{"compound": "K2Cd2STe2", "space_group": "C2/m", "method": "DD-r2SCANH", "calculated maximum gap around the Fermi energy [eV]": 2.980, "calculated E_LUMO − E_HOMO [eV]": 2.980}
{"compound": "Rb2ZnPo2", "space_group": "Ibam, no. 72", "method": "r2SCAN", "calculated maximum gap around the Fermi energy [eV]": 1.727, "calculated E_LUMO − E_HOMO [eV]": 1.727}
{"compound": "CdGePAs", "space_group": "Cc, no. 9", "system": "Ag_Cd, Ag doping level: 25%", "method": "r2SCAN", "calculated maximum gap around the Fermi energy [eV]": 0.562, "calculated E_LUMO − E_HOMO [eV]": 0.000}
{"compound": "InGa3Al3Sb7", "space_group": "P1, no. 1", "method": "HSE06", "calculated maximum gap around the Fermi energy [eV]": 1.195, "calculated E_LUMO − E_HOMO [eV]": 1.195}
{"compound": "α-PbO", "space_group": "P4/nmm, no. 129", "system": "Nb_Pb, 1/16 substitution", "method": "vdW-DF-cx", "calculated maximum gap around the Fermi energy [eV]": 1.189, "calculated E_LUMO − E_HOMO [eV]": 0.000, "measured": "PbO (P4/nmm): band gap 1.94 eV (an indirect gap, at 300 K, by optical absorption, on a single crystal)"}
{"compound": "InGa3Al2N6", "space_group": "P31m, no. 157", "system": "O_N (next to 1 Al and 3 Ga), 1/18 substitution", "method": "PBEsol", "calculated maximum gap around the Fermi energy [eV]": 1.841, "calculated E_LUMO − E_HOMO [eV]": 0.000}
{"compound": "Y3MoO6", "space_group": "R-3", "method": "HSE06", "remark": "doubtful", "calculated maximum gap around the Fermi energy [eV]": 3.023}
{"compound": "ZnS", "space_group": "P3m1, no. 156", "method": "HSE06", "calculated maximum gap around the Fermi energy [eV]": 3.433, "calculated E_LUMO − E_HOMO [eV]": 3.433, "measured": "ZnS (phase not stated): band gap 3.6 eV (bulk)"}
{"compound": "Ge4SeTe3", "space_group": "Cm, no. 8", "system": "neutral Se_Te (site 1 of 2), supercell of 24 atoms", "method": "r2SCAN", "calculated maximum gap around the Fermi energy [eV]": 0.478, "calculated E_LUMO − E_HOMO [eV]": 0.478}
{"compound": "BaPbZr2O6", "space_group": "Cm, no. 8", "system": "H_O (site 4 of 4), 1/18 substitution", "method": "PBEsol", "calculated maximum gap around the Fermi energy [eV]": 2.531, "calculated E_LUMO − E_HOMO [eV]": 0.000}
{"compound": "cubic pyrochlore Ca2Ta2O7", "system": "Bi_Ta, 1/8 substitution", "method": "OFR2", "calculated maximum gap around the Fermi energy [eV]": 1.178, "calculated E_LUMO − E_HOMO [eV]": 0.965}
{"compound": "LiAlSi", "space_group": "F-43m", "system": "neutral Si-on-Al antisite, 48-atom cell", "method": "SCAN+rVV10", "remark": "doubtful: the cell isn't fully relaxed", "calculated maximum gap around the Fermi energy [eV]": 0.279, "calculated E_LUMO − E_HOMO [eV]": 0.000}
{"compound": "SrAl2S4", "space_group": "Cccm, no. 66", "system": "neutral V_S (site 2 of 2), supercell of 28 atoms", "method": "MS2", "calculated maximum gap around the Fermi energy [eV]": 2.468, "calculated E_LUMO − E_HOMO [eV]": 2.468}
{"compound": "VNCl4", "space_group": "P-1, no. 2", "system": "neutral N_i, supercell of 36 atoms", "method": "DD-r2SCANH", "calculated maximum gap around the Fermi energy [eV]": 3.230, "calculated E_LUMO − E_HOMO [eV]": 3.230, "net magnetic moment of the simulation cell (spin only) [μB]": 3, "max. atomic spin moment ms [μB]": 1.728}
{"compound": "In2Al3Sb5", "space_group": "I-4m2, no. 119", "system": "Ge_Sb (site 2 of 3), 1/15 substitution", "method": "PBEsol", "calculated maximum gap around the Fermi energy [eV]": 0.627, "calculated E_LUMO − E_HOMO [eV]": 0.000}
{"compound": "Si5Ge4Sn", "space_group": "Cm, no. 8", "system": "C_Sn, 1/5 substitution", "method": "LDA", "calculated maximum gap around the Fermi energy [eV]": 0.272, "calculated E_LUMO − E_HOMO [eV]": 0.272}